When monoclinic LiH$_{3}$O$_{2}$ in C2/m (+1.5% biaxial strain in the (001) plane, other dimensions held) is calculated with r2SCANh, the theoretical E$_{gap}$ is 6.38 eV.
When orthorhombic AgAlSe$_{2}$ (silver aluminum selenide) in Ama2 (on the lattice of AgGaSe2) is calculated with HSE, the theoretical E$_{gap}$ is 0.54 eV. Measurements on unstrained AgAlSe2 (I-42d) find a band gap of 2.55 eV.
When HfSiO4 in I41/amd (+1% uniaxial strain along [001], other dimensions held) is calculated with GGA-PBEsol (remark: doubtful: two programs disagree under PBEsol), the average electron effective mass is 4.94 mₑ.
We ran LDA on tetragonal Hg$_{2}$SnS$_{2}$Te in I4/mmm and found that its D(E) averaged from about 0.2 eV below to about 0.2 eV above E$_{F}$ is 0.282 states/eV per atom.
We ran r2SCAN+rVV10 on Sb4Se4TeS in C2/m and found that its ΔE$_{f}$ is -0.23 eV per atom.
We ran r²SCAN on rhombohedral In$_{2}$RuAlO$_{6}$ in R$\bar{3}$ (on the lattice of Bi2RuAlO6) and found that its D(E) averaged from about 0.2 eV below to about 0.2 eV above E$_{F}$ is 0.200 states/eV per atom, its spin polarization P close to the Fermi level is -99.23 % and its highest spin magnetic moment among all atomic sites is 0.835 Bohr magnetons.
When monoclinic C$_{6}$H$_{9}$InF$_{3}$NO in P2$_{1}$/c is calculated with HSE06+D3(BJ), the ΔE$_{f}$ is -0.66 eV per atom.
When monoclinic Sc$_{2}$In$_{2}$SeS$_{5}$ in Cm is calculated with optPBE-vdW, the theoretical E$_{gap}$ is 1.02 eV.
We ran SevenNet-0 (machine-learned potential) on KAgF3 in Pm-3m and found that its ΔE$_{f}$ is -1.83 eV per atom.
When triclinic C$_{16}$H$_{8}$N$_{2}$ in P$\bar{1}$ is calculated with r2SCAN+D3(BJ), the ΔE$_{f}$ is 0.05 eV per atom.
When trigonal TiWNbC$_{3}$ in P3m1 is calculated with r²SCAN, the volume per atom is 10.6 Å³/atom.
We ran vdW-DF3-opt2 on monoclinic C$_{10}$Cl$_{8}$ (octachloronaphthalene) in P2$_{1}$/c and found that its volume per atom is 17.5 Å³/atom. Experiment gives C10Cl8 (P21/c) a volume of 17.53 Å³/atom (100 K, diffraction).
We ran TM on Hf3TiP4 in P-6m2 (P-6m2 order with 50% unlike pairs) (remark: doubtful: it includes the strain energy of another functional's geometry) and found that its energy per atom referenced to the P3m1 atomic arrangement is -0.192 meV/atom.
When Ge in P43212 (+1% biaxial strain in the (001) plane, other dimensions held) is calculated with GFN1-xTB (tight binding), the average electron effective mass is 0.10 mₑ. As measured, unstrained Ge (Fd-3m) has an electron mass of 0.082 m_e (light electrons (smaller of two masses)).
We ran r²SCAN on Sr3Ga in P4/mmm and found that its D(E) averaged from about 0.2 eV below to about 0.2 eV above E$_{F}$ is 0.859 states/eV per atom and its Fermi velocity averaged over the Fermi surface is 3.704 10⁵ m/s.
We ran GGA-PBEsol on trigonal Ca$_{4}$TaNbO$_{9}$ in P3c1 and found that its average electron effective mass is 3.08 mₑ.
We ran r²SCAN on BiTiO3 in R-3c and found that its density is 8.369 g/cc, its avg. NN distance r$_{NN}$ is 2.097 angstrom, its lattice parameter along the a axis is 5.737 angstrom, its lattice constant c is 12.73 angstrom and its mean distance d$_{avg}$ of the 6 nearest atoms from the Ti site is 2.024 angstrom.
When hexagonal Lu$_{2}$N in P6$_{3}$mc is calculated with PET-OMat-S (machine-learned potential), the G$_{H}$ is 35.21 GPa, the E$_{VRH}$ is 92.27 GPa, the second-order elastic constant C$_{11}$ is 166.8 GPa, the second-order elastic constant C$_{12}$ is 52.01 GPa, the second-order elastic constant C$_{13}$ is 32.06 GPa and the second-order elastic constant C$_{33}$ is 164.3 GPa.
When trigonal Ba$_{3}$Mn$_{2}$FeO$_{9}$ in P3m1 (+1.5% biaxial strain in the (0001) plane) is calculated with r²SCAN, the D(E) averaged from about 0.4 eV below to about 0.4 eV above E$_{F}$ is 0.479 states/eV per atom, the spin polarization P close to the Fermi level is 30.19 %, the highest spin magnetic moment among all atomic sites is 3.609 Bohr magnetons and the mean in-plane stress σ$_{∥}$ (positive = tensile) is 4.451 GPa.
When Pb3CdSe2Te2 in R-3m (-0.75% biaxial strain in the (11-20) plane) is calculated with r²SCAN, the reciprocal of the direction-averaged inverse hole effective mass is 0.338 mₑ, the ΔE vs. the undeformed cell is 0.757 meV/atom and the mean in-plane stress σ$_{∥}$ (positive = tensile) is -0.502 GPa.
We ran HSE on monoclinic K$_{4}$NiO$_{4}$ in C2/m and found that its theoretical E$_{gap}$ is 1.41 eV.
We ran r²SCAN on trigonal Ba$_{3}$CoNb$_{2}$O$_{9}$ (barium cobalt niobate) in P$\bar{3}$m1 and found that its ΔE$_{f}$ is -2.99 eV per atom.
When cubic Hf$_{4}$Ru$_{8}$SnGe$_{3}$ in Pm$\bar{3}$m is calculated with r²SCAN, the volume per atom is 15.3 Å³/atom.
When ε-Au$_{3}$In (+2.25% biaxial strain in the (001) plane, other dimensions held) is calculated with GGA-PBEsol, the D(E) averaged from about 0.2 eV below to about 0.2 eV above E$_{F}$ is 0.328 states/eV per atom and the mean in-plane stress σ$_{∥}$ (positive = tensile) is 5.970 GPa.